{"formula": "Ni5Pt6", "sg": "P1", "xc": "DFT (r2SCAN)", "shear modulus [GPa]": 80, "E [GPa]": 215}
{"formula": "CoPdScSn", "sg": "P4/nmm", "xc": "DFT (r2SCAN)", "shear modulus [GPa]": 60, "E [GPa]": 156}
{"formula": "CuFeO5SrTm", "sg": "P4mm", "xc": "r2SCAN+U", "shear modulus [GPa]": 67, "E [GPa]": 173}
{"formula": "D022 Pd3V", "observed": "Pd3V (alloy, Fm-3m): shear modulus = 68.5 GPa (ultrasonic sound velocities at 10 MHz)", "xc": "DFT (r2SCAN)", "shear modulus [GPa]": 76, "E [GPa]": 202}
{"formula": "NiP", "sg": "Cmc21", "xc": "DFT (r2SCAN)", "shear modulus [GPa]": 79, "E [GPa]": 206}
{"formula": "Fe2LiPt9", "sg": "P4/mmm", "xc": "DFT (r2SCAN)", "shear modulus [GPa]": 95, "E [GPa]": 250}
{"formula": "As2Sb4Te3", "sg": "P-3m1", "xc": "r2SCAN+D4", "shear modulus [GPa]": 25, "E [GPa]": 60}
{"formula": "InScTe2", "sg": "R-3m", "xc": "r2SCAN+rVV10", "shear modulus [GPa]": 24, "E [GPa]": 60}
{"formula": "delafossite CuO2Y", "sg": "R-3m", "xc": "DFT (r2SCAN)", "shear modulus [GPa]": 37, "E [GPa]": 101}
{"formula": "YCu2O4", "sg": "C2/c", "xc": "DFT (r2SCAN)", "shear modulus [GPa]": 71, "E [GPa]": 188}
{"formula": "O6TcTi2", "sg": "P21/c", "xc": "r2SCAN+U", "shear modulus [GPa]": 100, "E [GPa]": 262}
{"formula": "Y2Fe3CoSi4", "sg": "P-4m2", "xc": "DFT (r2SCAN)", "shear modulus [GPa]": 82, "E [GPa]": 201}
{"formula": "Bi3Ni3O11", "sg": "Pn-3", "xc": "DFT (r2SCAN)", "shear modulus [GPa]": 81, "E [GPa]": 212}
{"formula": "Ag2F11TaXe", "sg": "P1", "xc": "r2SCAN+rVV10", "shear modulus [GPa]": 10, "E [GPa]": 25}
{"formula": "Fe2Ru3Ga", "sg": "P4/mmm", "xc": "DFT (r2SCAN)", "shear modulus [GPa]": 118, "E [GPa]": 302}
{"formula": "Be3As2", "sg": "I-42d", "xc": "r2SCAN+rVV10", "shear modulus [GPa]": 65, "E [GPa]": 155}
{"formula": "Mn3Mo2Si", "sg": "P63/mmc", "xc": "DFT (r2SCAN)", "shear modulus [GPa]": 123, "E [GPa]": 303}
{"formula": "CaFeO2", "sg": "P-421m", "xc": "r2SCAN+U", "shear modulus [GPa]": 48, "E [GPa]": 126}
{"formula": "AlNiSb", "sg": "F-43m", "xc": "DFT (r2SCAN)", "shear modulus [GPa]": 50, "E [GPa]": 131}
{"formula": "chalcopyrite CdSiAs2", "sg": "I-42d", "xc": "r2SCAN+rVV10", "shear modulus [GPa]": 34, "E [GPa]": 89}
{"formula": "CuIn3O6", "sg": "Ia-3", "xc": "DFT (r2SCAN)", "shear modulus [GPa]": 67, "E [GPa]": 177}
{"formula": "In2VTe4", "sg": "P-3m1", "xc": "r2SCAN+rVV10", "shear modulus [GPa]": 16, "E [GPa]": 40}
{"formula": "MnO3Sr2", "sg": "Pnma", "xc": "DFT (r2SCAN)", "shear modulus [GPa]": 46, "E [GPa]": 118}
{"formula": "BBe9NO9", "sg": "Cm", "xc": "DFT (r2SCAN)", "shear modulus [GPa]": 179, "E [GPa]": 429}
{"formula": "AlPO4", "sg": "I-43m", "observed": "AlPO4 (berlinite, P3121): shear modulus = 33 GPa (single crystal, 298 K, isotropic average)", "xc": "DFT (r2SCAN)", "shear modulus [GPa]": 13, "E [GPa]": 37}
{"formula": "c-N4Zr3", "sg": "I-43d", "observed": "N4Zr3 (Pnma): Young's modulus = 171.5 GPa (film, mean of five paired hardness and modulus readings)", "xc": "DFT (r2SCAN)", "shear modulus [GPa]": 110, "E [GPa]": 278}
{"formula": "Nb4C3N", "sg": "R-3m", "xc": "DFT-LDA", "shear modulus [GPa]": 197, "E [GPa]": 494}
{"formula": "O2Sr", "sg": "C2/c", "xc": "DFT (r2SCAN)", "shear modulus [GPa]": 33, "E [GPa]": 87}
{"formula": "Mn2AlSi3B24", "sg": "Pmn21", "xc": "DFT (r2SCAN)", "shear modulus [GPa]": 120, "E [GPa]": 291}
{"formula": "Fe4O5", "sg": "Cmcm", "xc": "r2SCAN+U", "shear modulus [GPa]": 69, "E [GPa]": 186}
{"formula": "AlCd2CuSe4", "sg": "I-42m", "xc": "DFT (r2SCAN)", "shear modulus [GPa]": 21, "E [GPa]": 56}
{"formula": "Fe3Mo2Si", "sg": "P4332", "xc": "DFT (r2SCAN)", "shear modulus [GPa]": 128, "E [GPa]": 323}